Compound & Space group & System & Theory & Volume [Å³ per atom] & experiment \\
\hline
AgO & I41/a & -1.5% biaxial strain in the (100) plane & PBEsol & 13.0 & unstrained AgO (I41/a): volume 13.31 Å³/atom (diffraction) \\
LaAlO3 & Imma & +2.4% biaxial strain parallel to (001) & PBEsol & 11.2 & unstrained LaAlO3 (Pm-3m): volume 11.08 Å³/atom (diffraction) \\
B2 CoAl & - & - & r2SCAN & 11.3 & - \\
TiAs & P63/mmc & -2% biaxial strain parallel to (0001) & PET-OMat-S (machine-learned potential) & 17.1 & - \\
Na3Hg & Fm-3m & under 6 GPa & LDA & 19.9 & - \\
B1 HfC & - & +1.5% biaxial strain parallel to (110) & MACE-MPA-0 (machine-learned potential) & 12.9 & - \\
ordered HgGaS0.25Se1.75 & P3m1 & under 2 GPa & rev-vdW-DF2 & 23.9 & - \\
CuTlSn2P4 & I-4 & - & PET-MAD-S 1.6 (machine-learned potential) & 23.8 & - \\